We ran r²SCAN on B11 TiCu and found that its bulk modulus B is 145 GPa.
When orthorhombic Sc₂W₃Al₂Si₂ (Pnma) is calculated with r²SCAN, the mass per unit volume is 8.53 g/cm³, the cohesive energy is 5.80 eV atom⁻¹ and the total DOS at the Fermi energy is 0.201 per eV per atom.
When CuCd2GaSe4 (I-42m) is calculated with r²SCAN, the high-frequency dielectric constant ε∞ (r2SCAN) is 8.24.
We ran PBEsol on tetragonal TaNb₈ (I4/mmm) and found that its mass per unit volume is 9.71 g/cm³, its decomposition energy (negative if stable) is 2 meV per atom and its total DOS at the Fermi energy is 1.46 per eV per atom.
When the (2 1 3) tetragonal TaIr₂Zn surface (I4/mmm) is calculated with r²SCAN, the surface energy σ is 2.6 J/m².
When tetragonal Sc₃C₄ (P4/mnc) is calculated with r²SCAN, the bulk modulus B is 143 GPa. When it is measured, the bulk modulus is 144 GPa.
When monoclinic Ca₃WO₆ (P2₁/c) is calculated with r²SCAN, the G-modulus is 70 GPa and the elastic modulus is 177 GPa.
When orthorhombic Sc₃As₂Se (Immm) is calculated with r2SCAN+rVV10, the G-modulus is 64 GPa and the elastic modulus is 157 GPa.
We ran r²SCAN on triclinic AgZn₁₆Si₁₅O₄₈ (P1) (remark: the magnetic order is undecided) and found that its max. atomic moment is 0.43 μB, its μ0M is 0.01 T and its ferromagnetic stabilization energy relative to the lowest competing magnetic order is 0.0 meV per magnetic atom.
When Pt incorporated on the Sc sublattice in cubic Y₃ScO₆ (Ia-3) is calculated with the study of a defect (r2SCAN, along one configuration coordinate), the defect luminescence FWHM at 300 K is 0.68 eV and the Huang-Rhys factor of the defect is 48.0.
We ran r²SCAN on Gd3SnO (Pm-3m) and found that its cell volume per atom is 23 A^3/atom.
We ran r2SCAN, against HSE06's band edges on As on S's site in HgZn3S4 (Pmn21) and found that its EC − ED is 1.97 eV, its acceptor ionization energy is 0.82 eV and its trap depth of the deepest defect level, relative to the nearest band edge is 0.82 eV.